Simulation summary

crystal  symmetry  system  theory  remark  result  expt.
TiCuFeAl  F-43m  -  HSE06  -  formation enthalpy 0.0 eV atom⁻¹  -
Ti8NiCu3  P4/mmm  -  PBEsol  -  volume per atom 15 Å^3/atom  -
BeCd3SeTe3  Amm2  -  r²SCAN  -  calculated lowest direct bandgap 1.362 eV  -
MnFe  Cmmm  -  PET-OMat-S (machine-learned potential)  -  K0 161 GPa  -
K2TaNbO6  Cm  -1% uniaxial strain along [001]  DD-r2SCANH  -  calculated lowest direct bandgap 4.470 eV  -
SrMnNiGe2  F222  I-4m2-type ordering  r²SCAN  -  volume per atom 19 Å^3/atom  -
Ti3Ni4Ge4  Immm  -  PET-OMat-S (machine-learned potential)  without LO-TO splitting  highest Γ-point phonon frequency 309 cm^-1  -
AlIn3Br12  C2  +2.4% biaxial strain in the (100) plane  r2SCAN+D3(BJ)  -  calculated lowest direct bandgap 3.043 eV  -
Al2TeS4  C2/m  [010], [100] shear strain component = +4.5%  HSE06+D3  -  average nearest-neighbour interatomic distance 2.294 Å; shortest center-to-vertex distance in the Al coordination polyhedron 2.194 Å; distance from aluminum to the furthest atom in its first coordination sphere 2.308 Å  -
zinc-blende GaN  F-43m  -  SevenNet-0 (machine-learned potential)  -  modulus of rigidity (Hill average) 85.05 GPa; Hill Young's modulus EH 221.0 GPa; single-crystal elastic constant C11 248.1 GPa; single-crystal elastic constant C12 151.1 GPa; single-crystal elastic constant C44 123.8 GPa; VRH Poisson's ratio 0.299  C11 285 GPa (4.7 K, picosecond acoustics); GaN (F-43m): Young's modulus 293 GPa (film, Berkovich nanoindentation), C12 149 GPa (film, 515 nm, 295 K, surface Brillouin scattering), C44 157.7 GPa (film, 515 nm, 295 K, surface Brillouin scattering); GaN (P63mc): Poisson's ratio 0.255 (isotropic average of measured elastic constants); GaN (wurtzite, P63mc): shear modulus 121 GPa (single crystal, indentation)
CuMo8  I4/mmm  -  PET-OMat-S (machine-learned potential)  without LO-TO splitting  highest Γ-point phonon frequency 241 cm^-1  -
AgAuNiSn  P3m1  -  HSE06  -  lowest optical phonon frequency at Γ (imaginary shown as negative) 50.92 cm^-1  -
Ag7Al  I4/mmm  -  PET-OMAD-S (machine-learned potential)  without LO-TO splitting  highest Γ-point phonon frequency 208 cm^-1  -
C26H10N4  P-1  pressurized to 4 GPa  r2SCAN+D3(BJ)  without LO-TO splitting  highest Γ-point phonon frequency 3244 cm^-1  -
CsCl-type IrAl  -  -  r²SCAN  doubtful  mean Fermi velocity ⟨vF⟩ 3.815 10⁵ m/s  -
Ni8Li3ZnGe4  I4/mmm  -  GAM  doubtful: it relaxed to a cell whose proportions differ from the given one's by over 8%  volume per atom 12 Å^3/atom  -